compound & space group & theory & isotropic shear modulus [GPa] & isotropic Young's modulus [GPa] & isotropic Poisson's ratio & elastic constant C11 [GPa] & elastic constant C12 [GPa] & elastic constant C13 [GPa] & expt. \\
\hline
Fe4O5 & Cmcm & RPBE & 50.5 & 137 & 0.357 & 274 & 118 & 106 & - \\
orthorhombic osmium diboride & Pmmn & revTPSS & 180 & 459 & 0.272 & 579 & 195 & 133 & Young's modulus = 410 GPa \\
Ca4LaO(BO3)3 (lanthanum calcium oxyborate) & Cm & DFT-r2SCAN & 41.3 & 109 & 0.322 & 159 & 68.9 & 83.9 & - \\
zincblende mercury selenide & F-43m & DFT-HSE06 & 16.3 & 44.1 & 0.355 & 62.6 & 44.7 & 44.7 & shear modulus = 14.8 GPa (isotropic average of measured elastic constants), Poisson's ratio = 0.361 (isotropic average of measured elastic constants), C11 = 59.5 GPa (300 K, 10 MHz ultrasonic pulse-echo), C12 = 43.07 GPa (300 K, 10 MHz ultrasonic pulse-echo) \\